compound & space group & theory & atomic volume [Å^3/atom] & experiment \\
\hline
Rh3In3Ge4 & Im-3m & r²SCAN & 18.2 & - \\
NaLa2H2S2 & R-3m & r²SCAN & 21.1 & - \\
lanthanum indate (LaInO3) & Imma & r²SCAN & 14.1 & LaInO3 (Pnma): volume 13.97 Å³/atom (295 K, diffraction) \\
MgHf2 & P-3m1 & r²SCAN+rVV10 & 22.3 & - \\
L12 NbZn3 & Pm-3m & PBE & 15.3 & volume 15.22 Å³/atom (diffraction) \\
Li3N & P63/m & r²SCAN & 10.3 & Li3N (P6/mmm): volume 11.36 Å³/atom (diffraction) \\
CaBiO2Cl & P21/m & r²SCAN+rVV10 & 19.4 & - \\
BaMg2Sb2 & P-3m1 & r²SCAN+rVV10 & 32.1 & volume 31.92 Å³/atom (diffraction) \\
MnCu3 & Pm-3m & r²SCAN & 12.4 & - \\
LaSiI & P-3m1 & r²SCAN+rVV10 & 30.5 & - \\
RbPt2Ge2 & Fmmm & PBE & 25.6 & - \\
Zr4FeAl3 & P1 & r²SCAN & 19.2 & - \\
MgCu2-type TmPt2 & - & r²SCAN & 18.2 & volume 17.97 Å³/atom (diffraction) \\
Ho2Ni2Al & Immm & r²SCAN & 18.2 & - \\
Cs2ZnF4 & I4/mmm & r²SCAN & 18.9 & - \\
LaMgSnSb & P4/nmm & r²SCAN & 28.1 & - \\